beta-Sn3N4 in P63/m, started as P63/m / MACE-MPA-0 (machine-learned potential) / V/N 17 Å³ per atom
rhombohedral Na2TiMoO6 in R3, No. 146, -3% isotropic strain within the (0001) plane / PBEsol / V/N 11 Å³ per atom
hexagonal InCuAl2O4 in P-6m2, No. 187 / PBE+U / V/N 11 Å³ per atom
trigonal Sn3Ge2C in P3m1, No. 156 / optB88-vdW / V/N 25 Å³ per atom
wurtzite ZnS, +2% isotropic strain within the (0001) plane / PET-OMat-S (machine-learned potential) / V/N 21 Å³ per atom [experiment: unstrained ZnS (P63mc): volume = 19.81 Å³/atom (diffraction)]
tetragonal Sr2RuNbO6 in P4/mmm, No. 123, uniaxial strain ε = +1% along [110] / PBE / V/N 13 Å³ per atom
tetragonal Cu3MnSb2 in P4mm, No. 99 / PBE / V/N 17 Å³ per atom
chlorargyrite (AgCl), relaxed from P21/m / PBE / V/N 22 Å³ per atom [experiment: volume = 21.33 Å³/atom (diffraction)]
tetragonal Bi2RuAlO6 in P4/mmm, No. 123 / SevenNet-l3i5 (machine-learned potential) / V/N 12 Å³ per atom
monoclinic HfCl4 in P2/c, No. 13 / PET-MAD-S 1.6+D3(BJ) (machine-learned potential) / V/N 27 Å³ per atom [experiment: volume = 27.35 Å³/atom (diffraction)]
tetragonal Hf2ZrMoN4 in P4mm, No. 99 / PBE / V/N 11 Å³ per atom
Li3Au5 in P3m1 / PBE (remark: doubtful) / V/N 17 Å³ per atom
TaTiN2 in Imm2 / PW91 / V/N 10 Å³ per atom
Al5As4Sb in I-4m2, -1% biaxial strain in the (001) plane / PET-MAD-S 1.6 (machine-learned potential) / V/N 24 Å³ per atom
trigonal GeSi3C3Sn in P3m1, No. 156 / PET-OMat-S (machine-learned potential) / V/N 14 Å³ per atom
monoclinic IrCo4Ni2 in Cm, No. 8 / LDA / V/N 11 Å³ per atom
orthorhombic CdInGaO4 in Imma, No. 74 / SevenNet-0 (machine-learned potential) / V/N 13 Å³ per atom
tetragonal GeSb2Se4 in I-4m2, No. 119 / PBEsol / V/N 25 Å³ per atom
cubic HgTe in F-43m, No. 216 / WC / V/N 35 Å³ per atom [experiment: volume = 34.01 Å³/atom (diffraction)]
tetragonal Ba3Ti2SnO9 in P4/mmm, No. 123, +0.8% isotropic strain within the (100) plane / rigid-ion Morse (force field) / V/N 13 Å³ per atom
GeSi5N8 in Pm / PET-OMAD-S+D3(BJ) (machine-learned potential) / V/N 11 Å³ per atom
tetragonal HfGeSi2O8 in I-4m2, No. 119, -0.8% isotropic strain within the (001) plane / PBE / V/N 10 Å³ per atom
monoclinic Ta4Co7Cu in C2/m, No. 12 / PBEsol / V/N 12 Å³ per atom
tetragonal Hf2AuCuSi4 in P-4m2, No. 115 / PBEsol / V/N 16 Å³ per atom